DFT results

Crystal & Symmetry & Theory & Remark & Bulk over shear modulus & Longitudinal sound speed [km/s] & Transverse sound speed [km/s] & Mean sound speed [km/s] & Debye temperature [K] & Minimum lattice thermal conductivity [W/(m K)] & experimental value \\
\hline
Co$_9$CeSi$_4$ & I4/mcm & DFT (r2SCAN) & metallic, and in good metals electrons carry most of the heat & 2.84 & 6.12 & 3.00 & 3.37 & 435 & 1.3 & - \\
SnO$_{2}$ (tin dioxide) & Pbcn, orthorhombic & DFT (r2SCAN) & - & 2.03 & 6.83 & 3.72 & 4.15 & 540 & 1.5 & SnO2 (P42/mnm): transverse speed of sound = 3.81 km/s, mean speed of sound = 4.184 km/s (polycrystal, ultrasonic), Debye temperature = 570 K; SnO2 (rutile, P42/mnm): longitudinal speed of sound = 7.062 km/s (298 K, Hill average from single-crystal constants, ultrasonic pulse) \\
Rh$_{4}$PdPt$_{4}$ & I4/mmm, tetragonal & DFT (r2SCAN) & metallic, and in good metals electrons carry most of the heat & 2.30 & 4.74 & 2.49 & 2.78 & 338 & 0.90 & - \\
Ca$_{6}$Sn$_{2}$NSe & Fm$\bar{3}$m, cubic & r2SCAN+rVV10 & metallic, and in good metals electrons carry most of the heat & 1.59 & 5.03 & 2.94 & 3.26 & 324 & 0.68 & - \\
AgScS$_{2}$ & R3m, rhombohedral & DFT (r2SCAN) & - & 3.31 & 4.87 & 2.26 & 2.55 & 275 & 0.69 & - \\
CaBiCuSe$_{3}$ & P2$_{1}$/m, monoclinic & r2SCAN+rVV10 & - & 2.29 & 3.64 & 1.91 & 2.14 & 219 & 0.49 & - \\
Nb$_{3}$Te$_{4}$S$_{2}$ & C2/m, monoclinic & r2SCAN+rVV10 & metallic, and in good metals electrons carry most of the heat & 1.43 & 3.32 & 2.00 & 2.21 & 226 & 0.48 & - \\
MgIrCu & Imma, orthorhombic & DFT (r2SCAN) & metallic, and in good metals electrons carry most of the heat & 2.46 & 4.83 & 2.48 & 2.77 & 335 & 0.89 & - \\
Ca3Co2Si4O14 & Cm & r2SCAN+U & - & 2.73 & 6.14 & 3.05 & 3.42 & 429 & 1.2 & - \\
Ca$_{3}$Ag$_{3}$SbAs$_{2}$ & P$\bar{6}$2m, hexagonal & DFT (r2SCAN) & - & 1.67 & 4.41 & 2.55 & 2.83 & 298 & 0.66 & - \\
Ti$_{3}$Ni$_{2}$Ga$_{3}$ & P$\bar{6}$2m, hexagonal & DFT (r2SCAN) & metallic, and in good metals electrons carry most of the heat & 1.98 & 5.97 & 3.28 & 3.66 & 448 & 1.2 & - \\
ScHfGe2 & Amm2 & DFT (r2SCAN) & metallic, and in good metals electrons carry most of the heat & 1.79 & 4.94 & 2.79 & 3.11 & 350 & 0.84 & - \\
Rb4HfO4 & P-1 & DFT (r2SCAN) & - & 2.61 & 3.29 & 1.66 & 1.86 & 195 & 0.46 & - \\
TlCdClF$_{2}$ & P4mm, tetragonal & r2SCAN+rVV10 & - & 3.49 & 3.30 & 1.50 & 1.70 & 184 & 0.47 & - \\
Ho2CuB4O10 & P21/c & DFT (r2SCAN) & - & 1.74 & 7.52 & 4.29 & 4.77 & 683 & 2.1 & - \\
BaRhCuSb2 & P4/nmm & DFT (r2SCAN) & metallic, and in good metals electrons carry most of the heat & 2.23 & 4.01 & 2.12 & 2.37 & 247 & 0.56 & - \\
Mn$_{3}$Ni$_{5}$ & Cmmm, orthorhombic & DFT (r2SCAN) & metallic, and in good metals electrons carry most of the heat & 1.76 & 5.96 & 3.39 & 3.77 & 497 & 1.4 & - \\
Sc2Mg2Zn & I4/mmm & DFT (r2SCAN) & metallic, and in good metals electrons carry most of the heat & 1.74 & 5.56 & 3.17 & 3.53 & 379 & 0.86 & - \\
Ba$_{9}$Y$_{2}$Si$_{6}$O$_{24}$ & R$\bar{3}$, rhombohedral & DFT (r2SCAN) & - & 1.68 & 5.34 & 3.08 & 3.41 & 405 & 1.0 & - \\
La$_{2}$SiO$_{5}$ (lanthanum oxyorthosilicate) & C2/c, monoclinic & DFT (r2SCAN) & - & 1.88 & 4.65 & 2.59 & 2.89 & 339 & 0.85 & - \\
La6BiP2S3 & C2/m & r2SCAN+rVV10 & metallic, and in good metals electrons carry most of the heat & 1.76 & 4.71 & 2.68 & 2.98 & 292 & 0.61 & - \\
NaGaH$_{3}$BP$_{2}$O$_{10}$ & C2/c, monoclinic & DFT (r2SCAN) & - & 1.43 & 6.55 & 3.94 & 4.36 & 613 & 1.8 & - \\
Sr$_{8}$NiAu$_{2}$ & C2/m, monoclinic & DFT (r2SCAN) & metallic, and in good metals electrons carry most of the heat & 2.42 & 2.81 & 1.45 & 1.63 & 140 & 0.27 & - \\
Ba$_{8}$Pt$_{3}$Ag$_{2}$ & C2/m, monoclinic & DFT (r2SCAN) & metallic, and in good metals electrons carry most of the heat & 2.38 & 2.34 & 1.22 & 1.36 & 115 & 0.21 & - \\
HP2-silicon disulfide & - & DFT (r2SCAN) & - & 1.58 & 4.47 & 2.62 & 2.91 & 305 & 0.67 & - \\
TiF$_{3}$ (titanium trifluoride) & C2/c, monoclinic & r2SCAN+U & - & 0.71 & 3.90 & 2.72 & 2.96 & 367 & 0.90 & - \\
ScPt$_{2}$Si$_{2}$ & P4/nmm, tetragonal & DFT (r2SCAN) & metallic, and in good metals electrons carry most of the heat & 3.56 & 4.89 & 2.21 & 2.49 & 294 & 0.81 & - \\
GeF$_{2}$ (germanium difluoride) & P2$_{1}$2$_{1}$2$_{1}$, orthorhombic & r2SCAN+rVV10 & - & 1.66 & 2.96 & 1.71 & 1.90 & 228 & 0.58 & - \\
ZrAlSi & Cmcm, orthorhombic & DFT (r2SCAN) & metallic, and in good metals electrons carry most of the heat & 1.82 & 6.92 & 3.90 & 4.33 & 503 & 1.2 & - \\
MnVO$_{3}$-II & - & r2SCAN+U & - & 2.03 & 8.00 & 4.36 & 4.86 & 672 & 2.0 & - \\
Y$_{2}$Pt$_{6}$P & R$\bar{3}$m, rhombohedral & DFT (r2SCAN) & metallic, and in good metals electrons carry most of the heat & 2.85 & 4.33 & 2.12 & 2.38 & 273 & 0.71 & - \\
Tl$_{2}$PbHfSe$_{4}$ & C2/c, monoclinic & r2SCAN+rVV10 & - & 1.85 & 3.03 & 1.70 & 1.89 & 186 & 0.39 & - \\